Calculated properties

When a two-dimensional crystal of tetragonal LaOBiS<sub>2</sub> (1 monolayer) is calculated with PBE+D3(BJ), the valence band maximum below the vacuum level is 5.16 eV.

We ran MACE-MPA-0 (machine-learned potential) on Al2 As1 In2 Sb3 in Cmm2 and found that its polycrystalline transverse sound velocity is 2.103 km/s and its Debye temperature from elastic constants is 222.6 K.

We ran rVV10 on neutral antisite Se on the S sublattice (SeS) (next to 3 Mo) in Mo1 S2 Se2 Ti1 in P3m1 (cell size N<sub>atoms</sub> = 24) and found that its DOS near E<sub>F</sub> (about ±0.4 eV) is 0.303 states/eV per atom.

We ran DFT (LDA) on neutral antisite Te on the Bi sublattice (TeBi) in a sheet of Bi1 Sb1 Te3 (supercell size: 20 atoms, reference: pure elements) and found that its formation enthalpy is 1.11 eV.

In experiments on PtO2 (P-3m1), the band gap is 1.8 eV (nanostructure, quoted from Jin et al.). We ran PBE0@PBE on a two-dimensional crystal of alpha-PtO<sub>2</sub> in P-3m1 (N = 4 layers) and found that its calculated electronic band gap is 3.64 eV.

We ran DFT-r2SCAN on a two-dimensional crystal of S1 Se1 Zr1 in P6<sub>3</sub>mc (N = 4 layers) and found that its calculated E<sub>g</sub>^dir is 0.957 eV.

In the lab, InAs (wurtzite, P63mc) shows a band gap of 0.48 eV (nanostructure, 10 K, polarized photocurrent spectroscopy). We ran DFT-PBEsol on the (11-20) surface of wurtzite InAs in P6<sub>3</sub>mc (8.6 Å thick layer) and found that its calculated E<sub>g</sub>^dir is 1.083 eV.

When a two-dimensional crystal of Pt1 S4 Sn1 in C2/m (N = 2 layers) is calculated with r2SCAN+D3(BJ), the m<sub>e</sub>* is 0.50 mₑ.